Q: What does PBE give for IrTe (space group P63/mmc)?
A: The mean atomic volume is 20.7 Å³ per atom.
In the lab, IrTe (P63/mmc) shows a volume of 18.09 Å³/atom (diffraction).